Simulation summary

[DFT (PBEsol)] Sr2AuAs (space group R3m) (remark: without LO-TO splitting): highest Γ-point phonon frequency = 155 cm-1
[DFT-LDA] Cu₃In (space group I4/mmm), same cell size and shape as Cu₃Al: calculated E_g = 0.0 eV
[HSE06 hybrid DFT] ZrSi₃C₄ (space group R3m) (remark: doubtful): harmonic mean of the directional hole effective masses = 0.750 m0
[r2SCAN meta-GGA] TaW2CN2 (space group C2), at 5 GPa (remark: without LO-TO splitting): highest Γ-point phonon frequency = 690 cm-1
[r2SCAN meta-GGA] Mg2Cu3S4Te (space group R3m), -3% uniaxial strain along [0001]: lowest zone-centre optic mode frequency (negative when imaginary) = 12.79 cm-1
[SevenNet-l3i5 (machine-learned potential)] Ga₄SiO₄ (space group I-4): bulk modulus = 72 GPa
[r2SCAN+rVV10] MoSTe (space group C2/m), same cell size and shape as HfSTe: mean nearest-neighbour distance = 2.580 Å, average Mo-site bond length (first coordination sphere) = 2.485 Å
[DFT (PBEsol)] TaAsO₅ (space group P4/nmm): shear modulus (VRH average) = 65.17 GPa, E_Hill = 168.9 GPa, C11 = 291.1 GPa, C12 = 59.43 GPa, C13 = 85.76 GPa
[MS-B86bl] HfZrSiP (space group R3m), same cell size and shape as HfZrAsP: D(E) averaged from about 0.2 eV below to about 0.2 eV above E_F = 0.690 states/eV per atom, mean Fermi velocity ⟨v_F⟩ = 2.976 10⁵ m/s
[HSE06 hybrid DFT] W2Nb (space group Cmcm), +2.4% biaxial strain in the (100) plane, other dimensions held: calculated E_g = 0.0 eV
[GW (G0W0@HSE06)] rhombohedral lanthanum aluminate, applied [1-100]–[11-20] shear of +0.75% (remark: doubtful: the cell may not be fully relaxed): calculated E_g (direct) = 5.593 eV [experiment: unstrained LaAlO3 (R-3c): band gap = 5.6 eV (single crystal, optical measurement)]
[r2SCAN meta-GGA] La₂InNiB₂N₂ (space group P-4m2): enthalpy of formation = -0.9 eV per atom
[r2SCAN meta-GGA] Ga4CN2O (space group I-42m): cell volume per atom = 12 Å3/atom
[HSE06 hybrid DFT] TiCoPtAl (space group I-4m2): D(E) averaged from about 0.2 eV below to about 0.2 eV above E_F = 0.095 states/eV per atom, shear modulus (VRH average) = 106.7 GPa, E_Hill = 273.4 GPa, C11 = 300.5 GPa, C12 = 157.9 GPa, C13 = 152.1 GPa
[optB88-vdW] platinum (Pt) (space group R-3m): D(E) averaged from about 0.2 eV below to about 0.2 eV above E_F = 1.967 states/eV per atom, mean Fermi velocity ⟨v_F⟩ = 3.288 10⁵ m/s
[HSE06 hybrid DFT] Sn8PbSi (space group I-4): calculated E_g = 0.0 eV